Calculated properties

DFT-r2SCAN predicts that Ag2CdS4 (I41/a) has a minimum optical phonon frequency ω_min at the Γ point (imaginary modes negative) of 37.26 1/cm.
rVV10 gives rhombohedral Bi₂BaSe₄ (R3̄m) a single-crystal elastic constant C13 of 27.71 GPa, a single-crystal elastic constant C33 of 49.46 GPa, a single-crystal elastic constant C44 of 26.90 GPa and a ν_H of 0.274.
DFT (LDA) gives cubic GaAg₃ (Pm3̄m) (+1.6% equibiaxial strain in (111), other strain components zero) an average DOS within approximately ±0.2 eV of the Fermi level of 0.309 states/eV per atom, an average Fermi velocity of 11.39 10⁵ m/s, a total energy per atom referenced to zero strain of 6.697 meV/atom and a ⟨σ_∥⟩ (tension positive) of 4.069 GPa.
DFT (LDA) gives tetragonal Pt₅V (P4/mmm) an average DOS within approximately ±0.2 eV of the Fermi level of 1.194 states/eV per atom.
DFT-PBEsol gives rhombohedral GaAl₆N₃As₄ (R3m) a formation enthalpy of -0.42 eV/atom.
Experimentally, CdTe (F-43m) has a highest zone-centre phonon of 141 cm⁻¹ (Raman scattering). DFT-PBEsol gives rhombohedral CdTe (R3m) (remark: without LO-TO splitting) an ω_max(Γ) of 159 1/cm.
MACE-MPA-0 (machine-learned potential) predicts that tetragonal SnCu₂SiP₄ (I4̄) has an incompressibility of 70 GPa.
DFT-PBEsol predicts that tetragonal GaNaSe₂ (I4̄2d) has a minimum optical phonon frequency ω_min at the Γ point (imaginary modes negative) of 50.58 1/cm, an average high-frequency dielectric constant of 5.635 and a long-wavelength refractive index n_∞ averaged over polarisation directions of 2.374.
DFT-PBEsol predicts that GaBP2 (P-4m2) (-1.6% uniaxial strain along [100]) has a volume per atom of 15.3 Å³ per atom.
SevenNet-l3i5 (machine-learned potential) gives trigonal V₂Ti₄C₃ (P31m) (remark: doubtful: the cell is unstable against strain in DFT) an incompressibility of 174 GPa.
PET-OMAD-S (machine-learned potential) predicts that Cu2HgIn2Se4S (Cm) has a transverse sound velocity v_t of the polycrystalline aggregate of 1.758 km s⁻¹ and a Debye temperature (elastic) of 203.5 K.
DFT-PBEsol predicts that orthorhombic PbCsBr₃ (+0.8% [010] uniaxial strain) (remark: without LO-TO splitting) has an ω_max(Γ) of 145 1/cm.